When rhombohedral InAl₄AsSb₄ (R3m, #160) is calculated with SOGGA (remark: without LO-TO splitting), the ω_max(Γ) is 351 1/cm.
When zinc-blende GaN (F-43m) (at 8 GPa) is calculated with GFN1-xTB (tight binding) (remark: without LO-TO splitting), the ω_max(Γ) is 456 1/cm. As measured, GaN (F-43m) at ambient pressure has a highest zone-centre phonon of 552 cm⁻¹.
When tetragonal Cu₂ZnSnS₄ (I-4, #82) ((001)-plane biaxial strain: +1.2%) is calculated with DFT (r2SCAN) (remark: without LO-TO splitting), the ω_max(Γ) is 339 1/cm. When unstrained Cu2ZnSnS4 (I-4) is measured, the highest zone-centre phonon is 352 cm⁻¹ (single crystal, polarised Raman scattering).
We ran PET-MAD-S 1.6 (machine-learned potential) on rhombohedral In₂Al₂AsBi₃ (R3m, #160) (remark: without LO-TO splitting) and found that its ω_max(Γ) is 346 1/cm.
When rhombohedral BiAlO₃ ((11-20)-plane biaxial strain: +2.4%) is calculated with DFT (r2SCAN) (remark: without LO-TO splitting), the ω_max(Γ) is 725 1/cm.
When tetragonal AuLi₄ (I4/mmm, #139) (cell parameters taken from AuMg₄) is calculated with DFT (r2SCAN) (remark: without LO-TO splitting), the ω_max(Γ) is 364 1/cm.
We ran hybrid DFT (HSE06) on Cs3Au2Br (Immm) (remark: without LO-TO splitting) and found that its ω_max(Γ) is 68 1/cm.
We ran r2SCAN+rVV10 on hexagonal SiC (P-6m2, #187) (under uniaxial strain of +0.5% in the [11-20] direction) (remark: without LO-TO splitting) and found that its ω_max(Γ) is 1019 1/cm. Experiment gives unstrained SiC (3C (zinc blende), F-43m) a highest zone-centre phonon of 797.5 cm⁻¹ (292 K, FTIR reflectance).
We ran DFT (PBEsol) on rhombohedral InAl₄SbAs₄ (R3m, #160) (remark: without LO-TO splitting) and found that its ω_max(Γ) is 372 1/cm.
When cubic CdRhPdZn (F-43m, #216) (cell parameters taken from MgRhPdZn) is calculated with PET-MAD-S 1.6 (machine-learned potential) (remark: without LO-TO splitting), the ω_max(Γ) is 225 1/cm.
We ran DFT (PBEsol) on CsO (Cmce) (+1.5% uniaxial strain along [010]) (remark: without LO-TO splitting) and found that its ω_max(Γ) is 836 1/cm. Experiment gives unstrained CsO (Immm) a highest zone-centre phonon of 742.5 cm⁻¹ (powder, Raman).
When tetragonal Ir₃Ga₂Al (P4/mmm, #123) ((001)-plane biaxial strain: +0.75%) is calculated with DFT (r2SCAN) (remark: without LO-TO splitting), the ω_max(Γ) is 367 1/cm.
When monoclinic MgCd₂BeTe₄ (Pm, #6) is calculated with r2SCAN+D4 (remark: without LO-TO splitting), the ω_max(Γ) is 422 1/cm.
When VCr2 (Fd-3m) (on the lattice of NbCr2) is calculated with SevenNet-l3i5 (machine-learned potential) (remark: without LO-TO splitting), the ω_max(Γ) is 314 1/cm.
When orthorhombic Bi₂TeO₆ (Ccce, #68) (cell parameters taken from Bi₂SeO₆) is calculated with DFT (PBEsol) (remark: without LO-TO splitting), the ω_max(Γ) is 767 1/cm.
When MgYIr2Ga2 (P-3m1) (-1% biaxial strain in the (0001) plane) is calculated with hybrid DFT (HSE06) (remark: without LO-TO splitting), the ω_max(Γ) is 325 1/cm.
When tetragonal NbRuCo₂ (P4/mmm, #123) (shear strain of +3% between the [001] and [110] directions) is calculated with hybrid DFT (HSE06) (remark: without LO-TO splitting), the ω_max(Γ) is 266 1/cm.
When rhombohedral NaB₂NbO₆ (R-3, #148) is calculated with N12 (remark: without LO-TO splitting), the ω_max(Γ) is 1245 1/cm.
When tetragonal InAl₂P₂As (I-4m2, #119) is calculated with SG4 (remark: without LO-TO splitting), the ω_max(Γ) is 419 1/cm.
We ran r2SCAN+D3(BJ) on monoclinic LiSO₃F (C2/m, #12) ((001)-plane biaxial strain: -1.5%) (remark: without LO-TO splitting) and found that its ω_max(Γ) is 1344 1/cm.
When orthorhombic Al₄NP₃ (Amm2, #38) (P = 4 GPa) is calculated with DFT (r2SCAN) (remark: without LO-TO splitting), the ω_max(Γ) is 593 1/cm.
We ran DFT (PBEsol) on rhombohedral Ta₃N₂ (R-3c, #167) (remark: without LO-TO splitting) and found that its ω_max(Γ) is 633 1/cm.
We ran DFT (r2SCAN) on monoclinic CaPb₂SnTe₄ (P2/m, #10) (uniaxially strained by +2.4% along [001], zero transverse strain) (remark: without LO-TO splitting) and found that its ω_max(Γ) is 164 1/cm.
We ran hybrid DFT (HSE06) on TaAs (I41md) (remark: without LO-TO splitting) and found that its ω_max(Γ) is 262 1/cm. Experimentally, TaAs (I41md) has a highest zone-centre phonon of 261 cm⁻¹ (at room temperature, by polarised Raman scattering, on a single crystal).